Within MACE-MPA-0 (machine-learned potential), ordered Si0.75Ge0.25 in P-4m2 is found to have a volume of 21.1 Å^3/atom. Within SevenNet-l3i5 (machine-learned potential), rhombohedral Sb is found to have a volume of 32.1 Å^3/atom. When it is measured, the volume is 29.96 Å³/atom (4 K, diffraction).